| Crystal | Symmetry | System | Functional | Remark | Cell volume per atom [Å³/atom] | lab value |
|---|---|---|---|---|---|---|
| fluorite-type cobalt disilicide | Fm-3m, no. 225 | - | CHGNet 0.3.0 (machine-learned potential) | - | 12.9 | volume = 12.87 Å³/atom (diffraction) |
| Pb2SeS3 | Fmm2 | - | TPSS | - | 24.5 | - |
| InGa2Al2As5 | I-4m2 | - | r2SCAN | - | 23.9 | - |
| Cd2SrAs2 | P-3m1, no. 164 | - | PBEsol | - | 25.0 | - |
| indium monosulfide | Pnnm, no. 58 | - | LDA | doubtful: it relaxed to a cell whose proportions differ from the given one's by over 8% | 22.1 | volume = 23.29 Å³/atom (diffraction) |
| cobalt distannide | I4/mcm, no. 140 | -1.5% uniaxial strain parallel to [110] | LDA | - | 17.2 | unstrained CoSn2 (I4/mcm): volume = 18.42 Å³/atom (diffraction) |
| SrZrP2O8 | C2/m, no. 12 | - | r²SCAN+D3(BJ) | - | 13.7 | - |
| TiNb2Mn | Immm | - | PBEsol | - | 15.3 | - |
| 2-MnP4 | P-1 | - | MS0 | - | 14.5 | volume = 14.61 Å³/atom (diffraction) |
| CaMg2Sb2 | P-3m1, no. 164 | (0001)-plane biaxial strain: +1% | PBEsol | - | 28.2 | unstrained CaMg2Sb2 (P-3m1): volume = 28.51 Å³/atom (diffraction) |
| magnesium orthosilicate | Cmc21, no. 36 | - | rigid-ion Morse (force field) | - | 9.1 | Mg2SiO4 (Pnma): volume = 10.37 Å³/atom (diffraction) |
| Na2SiP2 | Ibam, no. 72 | - | PBEsol | - | 21.6 | - |
| GaAl5N6 | P3m1, no. 156 | -1% uniaxial strain parallel to [0001] | PET-OMat-S (machine-learned potential) | - | 10.8 | - |
| Mg6HfO8 | Fm-3m, no. 225 | - | PBEsol | - | 10.5 | - |
| B4PSb3 | R3m, no. 160 | - | PET-OMAD-S (machine-learned potential) | - | 16.2 | - |
| BeHg3S4 | P-43m, no. 215 | - | r²SCAN+SOC | - | 22.3 | - |
| BaRhAsO6 | P312, no. 149 | - | r2SCAN | - | 14.3 | - |
| ScMoN3 | Ama2, no. 40 | - | HSE06 | - | 13.0 | - |
| AlIn3P4 | P-43m, no. 215 | -2% uniaxial strain parallel to [111] | r2SCAN | - | 24.0 | - |
| IST | Immm, no. 71 | at 2 GPa | r²SCAN+SOC | - | 28.3 | - |
| Sr2CaSbBr3 | P4/mmm, no. 123 | - | r2SCAN | - | 36.3 | - |
| ScZrAl4 | F-43m, no. 216 | - | PET-OMat-S (machine-learned potential) | - | 17.9 | - |
| CaAuAs | P63mc, no. 186 | - | PBEsol | - | 21.6 | - |
| V2Os | P-3m1, no. 164 | - | HSE06 | - | 13.2 | - |